- RhCuAl4 in I422, (100) surface, 6.0 Å film: PBE work function 4.30 eV
- SnGeS2Se2, Ga substituting for Ge in a sheet, 16.7% Ga: vdW-DF-cx (remark: doubtful) work function 6.27 eV
- Mg3Ru2 (001) surface in P4132, film 5.2 angstroms in thickness: PBE work function 3.90 eV
- NiCuAl2 (010) surface in Cm, film 5.8 angstroms in thickness: BLYP work function 3.54 eV
- TaNbAsP (010) surface in Pc, film 9.6 angstroms in thickness: r2SCAN work function 3.97 eV
- TiN (001) surface, film 14.7 angstroms in thickness: PBEsol work function 2.92 eV; vs measured: TiN (Fm-3m): work function 4.7 eV
- trigonal Te (10-11) surface in P3121, film 8.4 angstroms in thickness: PBE+D3(BJ) work function 5.23 eV; vs measured: Te (hexagonal, P3121): work function 4.95 eV
- NbMnGe4, (100) slab, film thickness ca. 8 Å, Miller indices {001} in the underlying tetragonal lattice, Sn substitution at the outermost Ge positions: r2SCAN (remark: doubtful) work function 4.48 eV
- W2GeSi3 (010) surface in Amm2, film 4.6 angstroms in thickness: PBE work function 4.59 eV
- TaWMo, (010) slab, about 14 Å thick, orientation given in the ordered crystal's axes, with ruthenium in place of the outermost molybdenum: AM05 work function 4.25 eV
- BaRu2P2 (101) surface in I4/mmm, film 11.4 angstroms in thickness: r2SCAN work function 4.24 eV
- lonsdaleite-type Sn (0001) surface, film thickness: 11.3 Å, termination: H: PBEsol work function 4.46 eV
- ZrVNi4 in C2/m, (100) surface, 15.5 Å film: LDA work function 4.93 eV
- Zr2Ti2CrN5 in Immm, (010) surface, 6.5 Å film: PBEsol work function 3.09 eV
- HfNi2Si2 (100) surface in I4/mmm, film 5.6 angstroms in thickness: PBEsol work function 4.50 eV
- Ta2C, (10-10) slab, ~11 Å thick, outermost Ta replaced by W: rev-vdW-DF2 work function 4.27 eV
- fcc Ti (001) surface, film 14.2 angstroms in thickness: r2SCAN work function 4.03 eV; vs measured: Ti (P63/mmc): work function 4.33 eV
- Si2CGe in R3m, (11-20) surface, 8.5 Å film: PBE+D3(BJ) work function 4.59 eV
- Pt2SSeTe2 (11-20) surface in P3m1, film 5.8 angstroms in thickness: PBEsol work function 5.12 eV
- C40 NbSi2 (0001) surface, film 4.4 angstroms in thickness: LDA work function 4.58 eV; vs measured: NbSi2 (P6222): work function 4.34 eV
- Bi2Pd (100) surface in I4/mmm, film 6.7 angstroms in thickness: PBEsol work function 4.27 eV
- Nb, (001) film, about 10 Å thick, with Ti for the outermost Nb: PBEsol work function 3.41 eV
- Ba2CuO3 in Immm, (001) surface, 12.9 Å film: r2SCAN work function 1.43 eV
- AgO (001) surface in I41/a, film 4.6 angstroms in thickness: PBEsol work function 5.59 eV
- fluorite-type CoSi2 (111) surface in Fm-3m, film 9.2 angstroms in thickness: PBE work function 5.18 eV; vs measured: CoSi2 (Fm-3m): work function 4.55 eV (polycrystal)
- Bi, (11-20) slab, thickness ≈ 9 Å: PBE work function 3.97 eV
- FeSi-type RuGe (001) surface, film 4.9 angstroms in thickness: HSE06 work function 5.03 eV
- In (001) surface in I4/mmm, film 13.6 angstroms in thickness: PBEsol (remark: doubtful) work function 4.09 eV; vs measured: In (I4/mmm): work function 4.09 eV (polycrystal, photoelectric effect)
- Cs, (110) film, about 8 Å thick: PBEsol work function 2.05 eV
- PtSn4 (001) surface in Ccce, film 6.4 angstroms in thickness: r2SCAN (remark: doubtful) work function 4.29 eV; vs measured: PtSn4 (orthorhombic PtSn4, Ccce): work function 4.7 eV (film, (010) face, photoemission secondary electron cut-off)
- L12 PdCu3 in Pm-3m, (111) surface, 4.3 Å film: PBE work function 4.94 eV
- CuGaI4 in C2/m, two-dimensional structure, 2-layer: LDA work function 5.09 eV